Computed values

As measured, MgTiO3 (R-3) has a bulk modulus of 161 GPa (single crystal, high-pressure single-crystal X-ray diffraction). Within PBEsol, geikielite (MgTiO3) (space group R-3, No. 148) is found to have a K_0 of 175 GPa.
Within PBEsol, CdPt (space group P-6m2, No. 187) is found to have a K_0 of 167 GPa.
Experimentally, ScN (Fm-3m) has a bulk modulus of 221 GPa (powder, synchrotron XRD in a diamond anvil cell to 53.9 GPa). rock-salt ScN (space group Fm-3m, No. 225) was studied in PBEsol, where its K_0 equals 214 GPa.
C15 CaPd2 (space group Fd-3m) was studied in PET-OMAD-S (machine-learned potential), where its K_0 equals 104 GPa.
MgLiBi (space group F-43m, No. 216) was studied in PET-OMAD-S (machine-learned potential), where its K_0 equals 39 GPa.
As measured, Ti3Al (P63/mmc) has a bulk modulus of 113 GPa. Within PBEsol, Ti3Al (space group P63/mmc) is found to have a K_0 of 122 GPa.
Within r²SCAN, SrMgSi (space group P-6m2, No. 187) is found to have a K_0 of 40 GPa.
ordered Sr0.75Ca0.25F2 (space group Pm-3m, No. 221) was studied in PBEsol, where its K_0 equals 76 GPa.
AlBAs2 (space group R3m, No. 160) (-0.8% biaxial strain in the (0001) plane) was studied in PBEsol, where its K_0 equals 95 GPa.
As measured, CuAlSe2 (I-42d) has a bulk modulus of 84 GPa (chalcopyrite). Within PBEsol, chalcopyrite CuAlSe2 is found to have a K_0 of 73 GPa.
In the lab, unstrained HgTe (zincblende, F-43m) shows a bulk modulus of 42.3 GPa. wurtzite HgTe (on the lattice of CdTe) was studied in LDA, where its K_0 equals 51 GPa.
Within PBEsol, ordered InP0.5Sb0.5 (space group P-4m2, No. 115) is found to have a K_0 of 52 GPa.
W5Ti3 (space group R32, No. 155) was studied in PBEsol, where its K_0 equals 232 GPa.
Within PET-OMAD-S (machine-learned potential), LaIn3 (space group Pm-3m, No. 221) is found to have a K_0 of 58 GPa.
In experiments on MoB2 (P6/mmm), the bulk modulus is 317 GPa (powder, synchrotron XRD in a diamond anvil cell to 32.1 GPa). α-MoB2 (space group P6/mmm) was studied in PBEsol, where its K_0 equals 321 GPa.
Within PET-OMAD-S (machine-learned potential), TiAlN2 (space group P-4m2, No. 115) is found to have a K_0 of 195 GPa.